Q: What does r²SCAN give for Sc2SiTe (R3m, no. 160) (remark: doubtful)?
A: The resistivity from phonons at 300 K (in the basal plane) is 36.45 μΩ cm, the resistivity from phonons at 300 K (along c) is 33.38 μΩ cm, the electron-phonon coupling constant λ is 0.124 and the electrons' mean free path at 300 K is 17.44 nm.

Q: What does PET-OMat-S (machine-learned potential) give for moganite (SiO2)?
A: The volume is 13.7 Å³/atom.
In the lab, SiO2 (C2/c) shows a volume of 12.67 Å³/atom (298 K, diffraction).

Q: What does r²SCAN give for SrNb2Cu2 (I4/mmm, no. 139) (using the SrNb2Ir2 cell parameters)?
A: The density of states within about 0.2 eV of the Fermi level is 1.506 states/eV per atom.

Q: What does AM05 give for CsRbCaCl4 (I4mm, no. 107) ((001)-plane biaxial strain: +2.4%)?
A: The energy relative to the unstrained cell is 4.313 meV/atom and the mean in-plane stress, positive in tension is 0.810 GPa.

Q: What does LAK give for HgBe4Se4Te (Imm2, no. 44)?
A: The hole mass (harmonic mean over directions) is 0.427 m_e.

Q: What does GAM give for K2Na2MgZn3P4 (Fmm2) (remark: without LO-TO splitting)?
A: The highest zone-center phonon is 326 cm-1.

Q: What does vdW-DF-C09 give for ZrRu2Ge (Fm-3m, no. 225) (using the TiRu2Ge cell parameters) (remark: doubtful: the gap is so narrow that the bands may be crossed or inverted)?
A: The theoretical smallest direct gap is 0.132 eV.

Task: estimate the HISS result for SrMgZnGa2 (I-4m2, no. 119) (biaxially strained by +1.5% in the (110) plane, cell otherwise fixed).
Answer: lowest optical phonon at the zone centre (negative if imaginary) 93.72 cm⁻¹

Task: estimate the PBEsol result for ordered Sn0.5Ge0.25Si0.25 (P-4m2, no. 115).
Answer: elastic constant C44 42.03 GPa, Poisson's ratio (Hill average) 0.250, Vickers hardness (empirical estimate) 5.053 GPa, longitudinal speed of sound in a polycrystal 4.461 km/s, transverse speed of sound in a polycrystal 2.575 km/s and elastic Debye temperature 280.9 K

Q: What does r²SCAN give for Ti2Pb (P63/mmc, no. 194) (remark: doubtful: the average over energy may be far from the value at the Fermi level itself, and can even change the other way)?
A: The density of states within about 0.2 eV of the Fermi level is 0.628 states/eV per atom.

Task: estimate the PBEsol result for SrPb2Se3 (P-3m1).
Answer: elastic constant C13 39.69 GPa, elastic constant C33 75.22 GPa, elastic constant C44 43.43 GPa, Poisson's ratio (Hill average) 0.266, longitudinal speed of sound in a polycrystal 3.547 km/s and transverse speed of sound in a polycrystal 2.004 km/s

Task: estimate the r2SCAN+SOC result for NiWF6 (R-3, no. 148).
Answer: theoretical smallest direct gap 0.588 eV